tetragonal Na₃AlF₆ (I4/mmm); DD-PBE0; theoretical band gap 11.87 eV
Pb3SnSe2Te2 (R3m); hybrid DFT (HSE06); theoretical band gap 0.75 eV
orthorhombic TaMoCo₃Ni₃ (Amm2); hybrid DFT (HSE06); theoretical band gap 0.00 eV
titanite-type CaGe₂O₅ (C2/c), +1.8% shear strain between [100] and [010]; hybrid DFT (HSE06); theoretical band gap 4.63 eV
alpha-WC, +0.75% biaxial strain in the (11-20) plane; HSEsol; theoretical band gap 0.00 eV; vs lab value: unstrained WC (P-6m2): band gap 0 eV (a metal, no gap)
monoclinic Mg₃SnSi₂O₈ (C2/m); hybrid DFT (HSE06); theoretical band gap 3.21 eV
tetragonal Hf₂Pt₂Co₂ZnGa (P4̄m2), at 1.5 GPa; vdW-DF2; theoretical band gap 0.00 eV
alpha-PbO, +2% uniaxial strain along [110], other dimensions held; r2SCAN+rVV10; theoretical band gap 1.60 eV; vs lab value: unstrained PbO (tetragonal, P4/nmm): band gap 1.9 eV (indirect)
HfTiZr4Ga4 (P4/m); hybrid DFT (HSE06); theoretical band gap 0.00 eV
SnGeO2 (Pc), +1% biaxial strain in the (010) plane; r2SCAN+rVV10; theoretical band gap 1.94 eV
tetragonal YRu₂P₂ (P4/nmm); hybrid DFT (HSE06); theoretical band gap 0.00 eV
LaYNi4Ga2 (P-6m2), +3.6% biaxial strain in the (0001) plane, other dimensions held; DFT (LDA); theoretical band gap 0.00 eV
hexagonal TlPbGeO₃F (P6̄m2); QSGW; theoretical band gap 4.76 eV
Hg3Cu7 (C2/m); SOGGA11; theoretical band gap 0.00 eV
rhombohedral MgSc₂SiS₆ (R3̄); DSH; theoretical band gap 2.54 eV
Mo2Sb3 (R-3c); OFR2; theoretical band gap 0.00 eV
tetragonal PdInSn₄ (P4/mmm); hybrid DFT (HSE06); theoretical band gap 0.00 eV
Y4Ir7Si6 (Im-3m); DFT (PBEsol); theoretical band gap 0.00 eV
trigonal In₄NAs₃ (P3m1), +3% uniaxial strain along [0001]; v2-sregTM; theoretical band gap 0.00 eV
monoclinic Se₃Te₂ (Cc); M06-2X; theoretical band gap 3.76 eV; vs lab value: Te0.4Se0.6 (alloy, P3121): band gap 1.25 eV (film, transmittance and reflectance)
Mn6ZnSn (P-6m2), on the lattice of Mn6ZnGe; hybrid DFT (HSE06); theoretical band gap 0.00 eV
orthorhombic La₄ZnAg₅ (Amm2); HISS; theoretical band gap 0.00 eV
rhombohedral Na₂Hg₂CaBi₂ (R3̄m), +2% biaxial strain in the (0001) plane, other dimensions held; hybrid DFT (HSE06); theoretical band gap 0.00 eV
orpiment (As₂S₃), +1% biaxial strain in the (010) plane; GLLB-SC; theoretical band gap 3.20 eV; vs lab value: unstrained As2S3 (monoclinic, P21/c): band gap 2.5 eV